Relaxed structures from a DFT study of Zr on Ge's site in GeSe2 (I-42d)

They can include metastable forms and reference structures, such as a clean host or a free molecule. Learned potentials proposed many of the starting structures, and made any amorphous part.

A periodic cell (Ge15Se32Zr, charge -1, atomic moments summing to 0.7 μB), relaxed in r2SCAN+rVV10 with forces of up to 0.23 eV/Å left:
48
Lattice="-11.5864 0 0 0 -11.5864 0 -5.7932 -5.7932 9.6418" pbc="T T T"
Ge -5.741 -11.578 0.013
Ge -5.784 -5.763 0.045
Se -1.393 -1.373 0.972
Se -10.011 -9.972 1.113
Se -4.35 -10.11 1.248
Se -7.246 -7.25 1.195
Se -1.426 -7.271 1.161
Se -10.225 -4.436 1.262
Se -4.322 -4.335 1.25
Se -7.148 -1.412 1.278
Ge -11.72 -2.854 2.292
Ge -11.533 -8.697 2.356
Ge -5.808 -8.67 2.434
Ge -5.728 -2.865 2.487
Se -10.141 -13.022 3.404
Se -12.994 -10.181 3.502
Se -4.279 -7.245 3.554
Se -13.075 -4.26 3.623
Se -7.236 -4.308 3.615
Se -4.335 -13.03 3.727
Se -7.224 -10.09 3.708
Se -10.183 -7.237 3.659
Ge -14.397 -8.71 4.724
Ge -8.792 -2.872 4.707
Ge -8.709 -8.654 4.871
Ge -14.549 -14.521 5.055
Se -12.95 -7.211 5.839
Se -10.28 -4.353 5.8
Se -7.341 -13.048 5.948
Se -12.981 -12.917 6.001
Se -4.269 -10.075 5.983
Se -7.282 -7.122 6.036
Se -10.161 -10.12 6.054
Se -4.632 -4.829 6.578
Ge -8.824 -5.664 7.143
Ge -8.723 -11.599 7.212
Ge -14.414 -11.508 7.213
Ge -14.415 -6.113 7.35
Se -15.897 -12.996 8.322
Se -13.013 -16.05 8.373
Se -7.216 -10.174 8.363
Se -10.157 -7.206 8.36
Se -7.658 -15.749 8.501
Se -10.129 -13.009 8.492
Se -13.028 -10.096 8.524
Se -15.522 -7.617 8.757
Zr -5.598 -5.642 9.132
Ge -5.788 -11.621 9.582
